Simulation summary

| formula | symmetry | case | method | remark | result | measured |
|---|---|---|---|---|---|---|
| Cd2MgSSe2 | Immm, orthorhombic | (010)-oriented surface, slab thickness = 11.0 Å | HSE06 | - | electron affinity 4.21 eV | - |
| CaLa2Zn | P4/mmm, tetragonal | neutral vacancy on the calcium sublattice, 32 atoms per supercell | HSE06 | - | density of states within about 0.4 eV of the Fermi level 0.806 states/eV per atom | - |
| AuZn5 | P-62m, hexagonal | (10-10)-oriented surface, slab thickness = 4.1 Å | r2SCAN | - | work function 4.11 eV | - |
| Co5Cu | P-6m2 | - | PBEsol | - | net magnetic moment 1.29 μB per atom | - |
| F6KP | R-3, rhombohedral | (11-20)-oriented surface, slab thickness = 7.3 Å | vdW-DF-cx | - | electron affinity 1.18 eV | - |
| HfMoNiTi | F-43m, cubic | neutral vacancy on the molybdenum sublattice, 32-site supercell, all Δμ = 0 relative to the elemental phases | HSE06 | doubtful: it includes the strain energy of another functional's geometry | formation energy 0.73 eV | - |
| Al11As4MgN8 | P3m1, trigonal | middle dopant–dopant configuration | r2SCAN | - | lattice constant a 6.690 Å; lattice constant c 17.09 Å; shortest distance between the two Mg atoms 4.408 Å | - |
| AgCu9 | C2/m, monoclinic | (100)-oriented surface, slab thickness = 12.1 Å | r2SCAN+D4 | - | work function 4.29 eV | - |
| Rb2NiCl5 | I4mm | - | r2SCAN | - | formation energy -1.55 eV per atom | - |
| GaIr3Sc2 | P-3m1, trigonal | - | r2SCAN+SOC | - | density of states within about 0.4 eV of the Fermi level 0.162 states/eV per atom | - |
| Mg4O16S3Te | P-43m, cubic | - | r2SCAN | - | formation energy -1.96 eV per atom | - |
| Br6CdMn2 | C2/m, monoclinic | nanosheet, 2 layers thick | rev-vdW-DF2 | - | ionization potential 6.17 eV | - |
| FSeY | P6_3/mmc, hexagonal | (10-10)-oriented surface, slab thickness = 10.5 Å | HISS+SOC | - | electron affinity 3.88 eV | - |
| CrSbSe | P213 | (001) surface, 6.3 Å film | HSE06 | - | net magnetic moment 1.00 μB per atom | - |
| V2MoCr | Fm-3m | - | HSE06 | doubtful: it includes the strain energy of another functional's geometry | formation energy 0.19 eV per atom | - |
| AgCrTi2 | P4/mmm, tetragonal | - | MS0 | doubtful: it includes the strain energy of another functional's geometry | formation energy -0.03 eV per atom | - |
| Cs2F8MgTl2Zn | Amm2, orthorhombic | - | HSE06 | - | calculated band gap 5.53 eV | - |
| AuCrTe2 | R-3m, rhombohedral | (11-20)-oriented surface, slab thickness = 3.9 Å | PET-OMat-S (machine-learned potential) | - | surface energy 0.32 J/m² | - |
| alpha-O5V2 | Pmmn, orthorhombic | lead-for-vanadium substitution, site fraction 1/8 | HSE06 | doubtful: the cell isn't fully relaxed | substitution energy 8.47 eV | - |
| Bi3Sb2ScTe9 | P3m1, trigonal | lead-for-bismuth substitution (site 3 of 3), site fraction 1/9 | r2SCAN+D3(BJ) | - | substitution energy -0.18 eV | - |
| CdO3V | Pnma, orthorhombic | - | r2SCAN | - | calculated gap between filled and empty levels 0.922 eV | - |
| Br5Cs2FRe | I4mm, tetragonal | (100)-oriented surface, slab thickness = 7.5 Å | PBEsol | not the ground state | ionization potential 5.27 eV | - |
| P2S6SbTl | P2_1, monoclinic | indium-for-thallium substitution, site fraction 1/4 | HSE06 | - | calculated widest gap near the Fermi level 2.703 eV; calculated gap between filled and empty levels 2.703 eV | undoped P2S6SbTl (P21): band gap = 2.34 eV (powder, diffuse reflectance) |
| AuZr8 | I4/mmm, tetragonal | - | BEEF-vdW | - | density of states within about 0.2 eV of the Fermi level 1.355 states/eV per atom | - |